Simulation summary

With BLYP, we obtain for delta-AlO(OH) (No. 31) a cell parameter a of 2.872 Å, a length of lattice vector b of 4.336 Å and a lattice constant c of 4.842 Å. As measured, it has a = 2.83 Å (single crystal, 295 K, single-crystal X-ray diffraction, on the paper's own axes).